## Nb6MoPt (Pm-3, #200)
DFT-PBEsol results
computed band gap: 0.0 eV

## SnSiSe3 (R-3, #148)
hybrid DFT (HSE06) results
computed band gap: 0.7 eV

## K2Ca2BiAs (P4mm, #99), +1.5% biaxial strain in the (001) plane
DD-r2SCANH results
computed band gap: 2.2 eV

## Zr6ScGa2C3 (C2/m, #12)
r2SCAN+D3(BJ)-ATM results
computed band gap: 0.0 eV

## Zn2HgS3 (I212121, #24)
hybrid DFT (HSE06) results
computed band gap: 1.2 eV

## Rb2TlInBr4 (P2/m, #10)
rMS-RPBEl results
computed band gap: 3.3 eV

## Na2MgGeSe4 (I-4, #82), at 1 GPa
DD-r2SCANH results
computed band gap: 3.8 eV

## LaPdCuZn (R3m), -2.4% biaxial strain in the (11-20) plane
optB88-vdW results
computed band gap: 0.0 eV

## CN2OS2 (P212121)
HSE06+D3(BJ) results
computed band gap: 3.4 eV

## Be2Zn3SSe4 (R3m)
hybrid DFT (HSE06) results
computed band gap: 3.0 eV

## NaScCuAgCl6 (R3, #146)
BEEF-vdW results
computed band gap: 1.8 eV

## ordered Ge0.25Si0.75 (R3m, #160)
GW (G0W0@HSE06) results
computed band gap: 1.3 eV

## VAl (Cmcm, #63)
r2SCAN-L results
computed band gap: 0.0 eV

## TaPt2Ni (I4/mmm, #139)
HISS results
computed band gap: 0.0 eV

## Hf4IrAu (P4/mmm, #123)
TM results
computed band gap: 0.0 eV

## Y2O2S (P63/mmc)
sX-LDA results
computed band gap: 3.5 eV
experimental value: Y2O2S (P-3m1): band gap = 4.7 eV

## NiPt5Fe2 (I4/mmm, #139)
hybrid DFT (HSE06) results
computed band gap: 0.0 eV

## BaLa2Zn2 (Cmmm, #65)
DFT (r2SCAN) results
computed band gap: 0.0 eV

## AlGa4N4P (Cm, #8)
evGW0@r2SCAN results
computed band gap: 1.4 eV

## pyrophyllite dehydroxylate (Al2Si4O11)
DD-r2SCANH results
computed band gap: 8.8 eV

## Ge9C5 (R3m, #160)
hybrid DFT (HSE06) results
computed band gap: 0.0 eV

## BaMg2SeS2 (Immm, #71), -1.5% uniaxial strain along [001]
HISS results
computed band gap: 3.1 eV

## GaAl2N3 (P-3m1, #164), at 6 GPa
DSH results
computed band gap: 5.1 eV
experimental value: GaAl2N3 (alloy, P63mc): band gap = 4.87 eV (film, optical transmittance and reflectance)

## Li2CdGeSe4 (I-42m, #121)
hybrid DFT (HSE06) results
computed band gap: 2.1 eV
experimental value: Li2CdGeSe4 (orthorhombic): band gap = 2.5 eV

## Sn2CN4 (Aea2, #41)
optB88-vdW results
computed band gap: 1.7 eV

## Hf2PdAl3 (R-3m, #166), on the lattice of Hf2NiAl3
DFT (LDA) results
computed band gap: 0.0 eV

## HgPb3STe3 (R3m)
HISS results
computed band gap: 1.1 eV

## SnPt2Se6 (P-3m1, #164), at 8 GPa
HSE06+D3(BJ) results
computed band gap: 0.0 eV

## Ta4Pt (Fmmm)
r2SCAN+rVV10 results
computed band gap: 0.0 eV

## Ti3Cu4 (I4/mmm, #139), +1% uniaxial strain along [001]
rev-vdW-DF2 results
computed band gap: 0.0 eV

## ordered Ge0.125Si0.875C (F-43m, #216), on the lattice of SnSi7C8
hybrid DFT (HSE06) results
computed band gap: 2.3 eV

## SrGa2Se2Te2 (Cccm, #66), on the lattice of BaGa2Se2Te2
HISS results
computed band gap: 2.2 eV